According to rev-vdW-DF2, the iridium platinum germanide IrPtGe₂ (Pmn2₁, #31) (at 9 GPa) has a density of states within about 0.2 eV of the Fermi level of 0.143 states/eV per atom.

According to PET-MAD-S 1.6 (machine-learned potential), intermetallic BaIrAgIn₂ (I4mm, #107) (-0.5% [110] uniaxial strain) has a volume of 25.1 Å³ per atom.

At the PBE level, the lanthanum palladium indium oxide LaPdInO₄ (I4mm, #107) (at 4 GPa) (remark: doubtful) shows a density of states within about 0.2 eV of the Fermi level of 0.099 states/eV per atom.

According to rev-vdW-DF2, Ta₂Mo₂GeSi₇ (P4mm, #99) has a volume of 14.4 Å³ per atom.

At the PBEsol level, indium(I) fluoride (Pm3̄m, #221) shows a density of 6.378 g/cm³, a mean distance to the nearest neighbour of 2.829 Å, a lattice constant a of 3.266 Å and a mean distance from the In site to its 8 nearest neighbours of 2.829 Å.

According to revPBE+D3(BJ), Cu₃PSb (P6̄m2, #187) (at 10 GPa) has a density of states within about 0.2 eV of the Fermi level of 0.631 states/eV per atom.

According to GFN1-xTB (tight binding), VTiCN (P4/mmm, #123) has a bulk modulus of 237 GPa.

According to PBE+U, intermetallic Eu₁₂Co₆Sn (Im3̄, #204) has a largest spin moment on one atom of 6.840 μB.

At the PBE level, tritin tetranitride (I4̄3d, #220) (remark: without LO-TO splitting) shows a highest zone-center phonon frequency of 681 cm⁻¹.

According to PBEsol, ordered PbS₀.₅Se₀.₅ (R3̄m, #166) has a density of 8.091 g/cm³, a mean distance to the nearest neighbour of 2.979 Å, a lattice constant a of 4.241 Å, a lattice constant c of 20.77 Å and a shortest distance from Pb to another atom of 2.960 Å.

According to r2SCAN, Hf₃Co₃GeSi₂ (P6̄2m, #189) has a density of states within about 0.2 eV of the Fermi level of 0.487 states/eV per atom, a spin polarisation near the Fermi level of 9.29 % and a largest spin moment on one atom of 0.617 μB.

At the GW (G0W0@PBE) level, ordered In₀.₅Ga₀.₅N (P4̄m2, #115) (under biaxial strain of +1% in the (001) plane) shows a calculated smallest direct gap of 0.891 eV. Measurements on In0.5Ga0.5N (alloy, wurtzite, P63mc) find a band gap of 1.75 eV (film, 295 K, optical absorption).

According to LDA, cubic perovskite potassium tin triiodide (Pm3̄m, #221) (at 2 GPa) (remark: doubtful: the k-mesh, or the interpolation on it, may be too coarse; without LO-TO splitting) has a highest zone-center phonon frequency of 103 cm⁻¹.

According to PBE+SOC, body-centered cubic columbium has a density of states within about 0.2 eV of the Fermi level of 1.559 states/eV per atom and a mean Fermi velocity of 5.462 10⁵ m/s.

At the PBE level, WN2 (P-6m2) (+2% uniaxial strain along [1-100]) (remark: without LO-TO splitting) shows a highest zone-center phonon frequency of 1048 cm⁻¹.

According to HSE06, yttrium orthotantalate (I4̄m2, #119) has a calculated band gap of 3.93 eV. Experimentally, YTaO4 (phase not stated) has an optical gap of 5.2 eV (luminescence excitation spectrum).

At the PBEsol level, intermetallic LaNiAl₂ (Cmmm, #65) shows a volume of 19.8 Å³ per atom.

According to r2SCAN, lutetium orthoaluminate (Imma, #74) ([100], [010] shear strain component = +4.5%) has a hole mass (harmonic mean over directions) of 1.004 m_e, an energy relative to the unstrained cell of 6.027 meV/atom and a shear stress of 4.485 GPa.

At the PBEsol level, cubic strontium tin oxide (Pm3̄m, #221) (remark: doubtful) shows a lowest optical phonon at the zone centre (negative if imaginary) of 48.37 cm⁻¹.

According to PET-OMat-S (machine-learned potential), intermetallic Lu₂CoAl₈ (P4/mmm, #123) has a volume of 17.5 Å³ per atom.

According to LDA, SnAsBr (P3m1) (remark: without LO-TO splitting) has a highest zone-center phonon frequency of 213 cm⁻¹.

According to PBE, the nickel indium antimonide Ni₂InSb (Pmma, #51) has a volume of 17.6 Å³ per atom.

At the CHGNet 0.3.0 (machine-learned potential) level, HfTiO4 (Pmmm) (-2.4% uniaxial strain along [100]) shows an energy relative to the unstrained cell of 6.823 meV/atom and a uniaxial stress, positive in tension of -7.631 GPa.

According to PET-MAD-S 1.6 (machine-learned potential), LiPbP (P42/mmc) has a lowest optical phonon at the zone centre (negative if imaginary) of -141.2 cm⁻¹.